We ran HSEsol on MnBiNbO5 in P1 and found that its calculated widest gap near the Fermi level is 3.802 eV, its calculated gap between filled and empty levels is 3.802 eV and its largest spin moment on one atom is 4.376 μB.

We ran DFT (PBEsol) on Ge_P in silver phosphate (Ag3PO4) in P-1 (substitution level 1/4) and found that its calculated widest gap near the Fermi level is 0.366 eV and its calculated gap between filled and empty levels is 0.000 eV.

We ran WC on P substituting for Te (site 2 of 5) in Pb5Cd2Se2Te5 in Cm (1 in 15) and found that its calculated widest gap near the Fermi level is 0.214 eV and its calculated gap between filled and empty levels is 0.000 eV.

We ran DD-RSH-CAM on orthorhombic copper zinc germanium sulfide and found that its calculated widest gap near the Fermi level is 2.277 eV and its calculated gap between filled and empty levels is 2.277 eV. When Cu2ZnGeS4 (Pmn21) is measured, the band gap is 2.04 eV (orthorhombic).

When a neutral Li interstitial in CsYCdBr6 in P312 (27-atom cell) is calculated with DFT-LDA (remark: doubtful: the cell's symmetry or starting geometry may have kept it from a lower structure), the calculated widest gap near the Fermi level is 3.078 eV and the calculated gap between filled and empty levels is 0.000 eV.

We ran vdW-DF-C09 on Hf2TiGeO8 in P2 and found that its calculated widest gap near the Fermi level is 3.117 eV and its calculated gap between filled and empty levels is 3.117 eV.

When Ag2Ga2Se3Te in C2 is calculated with DD-RSH-CAM, the calculated widest gap near the Fermi level is 1.645 eV and the calculated gap between filled and empty levels is 1.645 eV.

When Si_Sn in Mg2SnGeN4 in Pmn2_1 (substitution level 1/4) is calculated with r2SCAN+rVV10, the calculated widest gap near the Fermi level is 2.161 eV and the calculated gap between filled and empty levels is 2.161 eV.

We ran HSE06+D3 on AgNCO in Cmcm (remark: doubtful: it relaxed to a cell whose proportions differ from the given one's by over 8%) and found that its calculated widest gap near the Fermi level is 3.592 eV and its calculated gap between filled and empty levels is 3.592 eV. Experimentally, it has an optical gap of 4.0 eV (optical).

When Bi_S (next to 6 Pb) in Pb6SnS7 in R-3 (substitution level 1/28) is calculated with HSE06 hybrid DFT (remark: doubtful: the k-mesh, or the interpolation on it, may be too coarse), the calculated widest gap near the Fermi level is 0.542 eV.

When Cs2Li3GaO4 in Ibam is calculated with CAM-B3LYP, the calculated widest gap near the Fermi level is 8.857 eV and the calculated gap between filled and empty levels is 8.857 eV.

When V_Pb× (next to 2 S and 4 Se) in Pb5S2Se3 in Immm (30 atoms per supercell) is calculated with HSE06 hybrid DFT, the calculated widest gap near the Fermi level is 1.035 eV and the calculated gap between filled and empty levels is 0.000 eV.

When Ti substituting for Sn in a sheet of HfZrSnS6 (1 in 4) is calculated with HSE06 hybrid DFT, the calculated widest gap near the Fermi level is 1.636 eV and the calculated gap between filled and empty levels is 1.636 eV.

We ran HSE06 hybrid DFT on CuHg2GaSe4 in I-42m and found that its calculated widest gap near the Fermi level is 0.483 eV and its calculated gap between filled and empty levels is 0.483 eV.

When Ca_Na in NaLiBa2H6 in P4/mmm (substitution level 1/4) is calculated with HSE06 hybrid DFT, the calculated widest gap near the Fermi level is 3.001 eV and the calculated gap between filled and empty levels is 0.000 eV.

We ran DD-r2SCANH on SbAsS3 in Pnma and found that its calculated widest gap near the Fermi level is 1.904 eV and its calculated gap between filled and empty levels is 1.904 eV. As measured, SbAsS3 (amorphous) has an optical gap of 1.87 eV (film, 298 K, indirect allowed Tauc fit, after 532 nm laser illumination, optical transmission).